First-principles data

Q: What does DFT (PBEsol) give for the (100) facet of NiRh$_{3}$ (I4/mmm) (5.6 Å film)?
A: The DOS within ~0.2 eV of E$_{F}$ is 1.742 states/eV per atom, the spin polarization near the Fermi level is 1.56 % and the maximum atom-resolved spin moment is 0.448 μB.

Task: estimate the DFT (PBEsol) result for N$_{5}$Nb$_{2}$TiZr$_{2}$ (I4mm).
Answer: K$_{0}$ 292 GPa

Task: estimate the AM05 result for a neutral Li interstitial (Li$_\text{i}$) in AsNaSr (F$\bar{4}$3m) (24-atom cell, from the pure elements) (remark: doubtful: it includes the strain energy of another functional's geometry).
Answer: defect formation enthalpy ΔH$_{f}$ 0.8 eV

Task: estimate the MACE-MPA-0 (machine-learned potential) result for the (100) facet of GaNiZr$_{4}$ (I422) (13.3 Å film).
Answer: surface energy γ 1.8 J m⁻²

Task: estimate the HSE12 result for the (11-20) surface of Na4AgCl5 (R-3m) (4.0 Å film).
Answer: computed energy gap 4.8 eV

Task: estimate the SCAN result for a neutral vacant As site (Va$_\text{As}$) (site 1 of 2) in Al$_{2}$AsGaN$_{2}$ (P1) (24-atom cell, from the pure elements) (remark: doubtful: it includes the strain energy of another functional's geometry).
Answer: defect formation enthalpy ΔH$_{f}$ 1.5 eV

Q: What does DFT (PBEsol) give for Al$_{2}$C$_{2}$MnMo$_{3}$ (P3m1)?
A: The K$_{0}$ is 201 GPa.

Q: What does r2SCANh give for ordered In$_{0.5}$Al$_{0.5}$P$_{0.5}$Sb$_{0.5}$ (R3m)?
A: The computed maximum bandgap in the neighbourhood of the Fermi energy is 0.365 eV and the computed HOMO-LUMO gap is 0.365 eV.

Q: What does PET-OMAD-S (machine-learned potential) give for the (110) facet of Ag$_{4}$HfSc (P4/mmm) (9.9 Å film)?
A: The surface energy γ is 1.3 J m⁻².

Task: estimate the BEEF-vdW result for a (11$\bar{2}$0)-oriented film of AsISr$_{2}$ (about 9 Å thick (on the ordered crystal's own axes), with Sb for the outermost As).
Answer: ionization potential 4.0 eV

Task: estimate the hybrid DFT (HSE06) result for a neutral Ba vacancy in Ba3Cr2S6 (R-3c) (44-atom cell, from the pure elements) (remark: not the ground state; doubtful: it includes the strain energy of another functional's geometry).
Answer: defect formation enthalpy ΔH$_{f}$ 6.8 eV

In experiments on CdTe (F-43m), the volume is 34.01 Å³/atom (diffraction).
Q: What does PBEsol+SOC give for rock-salt CdTe (Fm-3m)?
A: The average volume per atom is 27 Å³ per atom.

Task: estimate the PET-MAD-S 1.6 (machine-learned potential) result for Au substituting for Ag (Au$_\text{Ag}$) in Ag$_{2}$Ba$_{3}$Mg (P4/mmm) (1 in 8).
Answer: substitution energy E$_{sub}$ -1.1 eV

Q: What does HSE06+BSE give for a two-dimensional crystal of ordered W$_{0.5}$Mo$_{0.5}$SSe (C2/m) (1 layer)?
A: The lowest direct exciton binding energy is 0.523 eV and the energy of the first bright exciton is 1.683 eV.

Q: What does r2SCAN+D3(BJ) give for S$_{3}$Ta$_{2}$Te$_{3}$W (Cm)?
A: The formation energy is -0.7 eV/atom.

Q: What does DFT (r2SCAN) give for a (11-20) slab of hafnium niobium tungsten carbide HfNbWC3 (P3m1) (4.7 Å film)?
A: The DOS within ~0.2 eV of E$_{F}$ is 0.506 states/eV per atom.